First-principles data

[r2SCAN meta-GGA] T′-phase La₂CuO₄: cell volume per atom = 14 Å^3/atom [measured: La2CuO4 (Cmce): volume 13.63 Å³/atom (diffraction)]
[r²SCAN with HSE06 band edges] Y2(CN2)3 in C2/m, interstitial N: zero-phonon line for hole capture in charge state -1 = 2.01 eV, E_rel (h⁺ capture at q = -1) = 0.91 eV, ⟨ħω⟩ (h⁺ capture, initial q = -1) = 65 meV, lower limit of the Huang-Rhys parameter for hole capture at q = -1 = 14.1, ΔE_b (classical, nonradiative hole capture, q = -1) = 0.33 eV, PL peak position for radiative hole capture by the -1 charge state = 1.10 eV
[r²SCAN with HSE06 band edges] ZnAl₂GeN₄ in I4̄2m, #121, Ni(Zn), in equilibrium with the phases into which the crystal would decompose (remark: further charges may be stable): defect formation energy at the valence band maximum (q = +2) = 2.22 eV, defect formation energy at the valence band maximum (q = +1) = 1.29 eV, defect formation energy at the valence band maximum (q = 0) = 2.72 eV, defect formation energy at the valence band maximum (q = -1) = 6.19 eV, defect formation energy at the valence band maximum (q = -2) = 10.99 eV
[DD-RSH-CAM] Ge₂TeSe in R3m, #160, F(Te): E(0/-) - E_VBM = 0.01 eV, E_CBM - E(0/-) = 0.35 eV